Computed values

Sr2ScTaO6 (P4/mmm, #123)
functional: SevenNet-0 (machine-learned potential)
volume: 13.7 A^3/atom

Hg2Sn4Se5Te (P3m1, #156)
functional: r²SCAN
volume: 26.8 A^3/atom

VFe2Ni3 (P4/mmm, #123), (001) in-plane biaxial strain of +0.8%
functional: MACE-MPA-0 (machine-learned potential)
volume: 11.7 A^3/atom

LiNCO (R3m, #160)
functional: vdW-DF-cx
volume: 10.8 A^3/atom

TaNbMo2 (Pmmm), -3% biaxial strain in the (010) plane
functional: HSE06
volume: 16.1 A^3/atom

ZnAl2Se4 (R3m, #160)
functional: optB88-vdW
volume: 23.9 A^3/atom
observed: ZnAl2Se4 (I-4): volume = 23.58 Å³/atom (diffraction)

PuO (R-3m, #166), +0.8% [1-100] uniaxial strain
functional: PBEsol
volume: 14.1 A^3/atom

Lu6ZnIn2 (P-62m, #189)
functional: r²SCAN
volume: 26.0 A^3/atom

BaBi2Ga2O7 (R32, #155)
functional: MACE-MPA-0 (machine-learned potential)
volume: 19.5 A^3/atom

La3Sb2Te (P-3m1, #164)
functional: r²SCAN
volume: 35.0 A^3/atom

Fr3RbBrCl3 (Amm2, #38)
functional: mBEEF
volume: 45.5 A^3/atom

CoNb6 (I4/mmm, #139)
functional: PBEsol
volume: 16.4 A^3/atom

HfTiO4 (P-421m, #113)
functional: MS2
volume: 11.4 A^3/atom

PtTl2F6 (P-3m1)
functional: PET-OMat-S (machine-learned potential)
volume: 17.8 A^3/atom

Zn2SnGeO6 (R3, #146)
functional: SevenNet-l3i5 (machine-learned potential)
volume: 10.9 A^3/atom

Fe2PtAu3Ir2 (Pmmm, #47), (010) in-plane biaxial strain of -1.6%
functional: MACE-MPA-0 (machine-learned potential)
volume: 15.2 A^3/atom